In3GaAs4 (space group R3m)
functional: HISS
calculated E_gap: 0.59 eV
expt.: In3GaAs4 (alloy, F-43m): band gap 0.57 eV (13 K, photoluminescence)

Cr3Nb (space group Immm), on the lattice of VCr3
functional: revTPSS
calculated E_gap: 0.00 eV

CoCuNi2 (space group P2/m)
functional: PBEsol
mass per unit volume: 9.399 g/cc
average nearest-neighbor distance: 2.459 Å
cell parameter a: 4.259 Å
lattice parameter b: 2.460 Å
lattice parameter c: 8.215 Å
angle between the a and c axes of the conventional cell: 100.1 °

F6PbPt (space group R-3)
functional: PBEsol
calculated E_gap: 2.09 eV

Cu3PSe4 (space group P-43m), -1% biaxial strain in the (001) plane
functional: HSE06
remark: doubtful
calculated E_gap: 0.30 eV
expt.: unstrained Cu3PSe4 (Pmn21): band gap 1.35 eV (optical band gap)

B4Cr (space group Pnnm)
functional: r²SCAN
density of electronic states g(E) within roughly 0.4 eV on either side of the Fermi level: 0.108 states/eV per atom

ReGa (space group P213)
functional: MS1
volume: 14.3 Å³ per atom

ordered AuGe0.5Si0.5S2 (space group Fmm2)
functional: PBEsol
calculated direct gap Eg,dir: 0.744 eV